Simulation summary

DFT-PBE gives MnP-type iron(III) phosphide (-3% equibiaxial strain in (010), other strain components zero) a calculated band gap Eg of 0.00 eV.

DFT (r2SCAN) predicts that orthorhombic SrAl₂HfO₆ (strontium aluminum hafnium oxide) [Imm2] has a calculated band gap Eg of 4.61 eV.

DFT-PBE gives monoclinic CoPt₄Ni₃Si₈ (cobalt platinum nickel silicide) [Pm] (ε = +2.4% along [001], all other strain components zero) a calculated band gap Eg of 0.00 eV.

HSE06@PBE predicts that trigonal Mo₂W₂Se₇Te [P3m1] ((0001) plane strained biaxially by +3%) has a calculated band gap Eg of 0.95 eV.

hybrid DFT (HSE06) gives rhombohedral Li₂Ta₄O₁₁ (lithium tantalum oxide) [R3̄c] a calculated band gap Eg of 4.94 eV.

HSE06@PBE predicts that trigonal Mg₅ZnTe₆ (magnesium zinc telluride) [P31m] has a calculated band gap Eg of 2.97 eV.

WC predicts that hexagonal VAs₂ (vanadium diarsenide) [P6₂22] (at the lattice parameters of VSi₂) has a calculated band gap Eg of 0.00 eV.

When MgSiAs2 (I-42d) is measured, the band gap is 1.83 eV. DFT (LDA) predicts that chalcopyrite magnesium silicon arsenide has a calculated band gap Eg of 1.19 eV.